DFT (r2SCAN) run on Sc4ZrN4 in I4/m finished: net spin moment = 0.0 Bohr magnetons per atom
r2SCAN, with independent particles run on Sr3Ge2N2 in P2_1/m finished: thin-film extinction coefficient (k) at λ = 248 nm = 1.45, thin-film refractive index (n) at λ = 248 nm = 1.84
Meep, on r2SCAN run on GdCo2Ge2 in I4/mmm finished: wire-grid extinction ratio (ER) at λ = 365 nm = 25.9 dB, wire-grid transmission for the passed polarisation at 365 nm = 65 %
r2SCAN+rVV10 run on AgPbSbS3 in P2_1/c finished: B0 = 39 GPa
DFT (r2SCAN) run on NiRhSn4 in P4/mmm finished: volume per atom = 21 Å3/atom
Boltzmann equation in r2SCAN+rVV10 run on ordered Mg0.25Cd0.75Se in P-43m finished: proportion of κL due to wave-like phonon tunnelling at 300 K (Boltzmann equation, r2SCAN) = 3.39 %, κL,max/κL,min at 300 K (r2SCAN, BTE) = 1.00, smallest principal value of the lattice thermal conductivity tensor at 300 K from the Boltzmann transport equation with r²SCAN = 4.73 W/(m K), mean phonon Γ/ω at 300 K (r2SCAN BTE) = 1.88 %, κl,avg (300 K, phonon BTE, r2SCAN) = 4.73 W/(m K)
DFT (r2SCAN) run on Sc3GaS in Pnma finished: modulus of elasticity in shear = 50 GPa, E-modulus = 125 GPa
hybrid DFT (HSE06) run on monoclinic Cu2SiS3 in Cc finished: theoretical band gap Eg = 2.5 eV [expt.: band gap 2.56 eV (powder)]
DFT (r2SCAN) run on BaSr2Au2 in R-3 finished: formation energy = -0.7 eV per atom
r2SCAN+rVV10 run on CuMg2AlTe4 in I-42m finished: formation energy = -0.7 eV per atom
rev-vdW-DF2 run on Ti2NCl2 MXene finished: volume per atom = 15 Å3/atom
r2SCAN+rVV10 run on Ag2HgSiS4 in I-42m finished: formation energy = -0.4 eV per atom
DFT (r2SCAN) run on RuSb4 in C2/m finished: B0 = 85 GPa
DFT (r2SCAN) run on Fe8Ir in R-3 finished: volume per atom = 12 Å3/atom
DFT (r2SCAN) run on NdScSi in I4/mmm (remark: 4f moments left out) finished: net spin moment = 0.3 Bohr magnetons per atom
B3LYP run on cubic BaZrO3 in Pm-3m finished: volume per atom = 15 Å3/atom [expt.: volume 14.73 Å³/atom (diffraction)]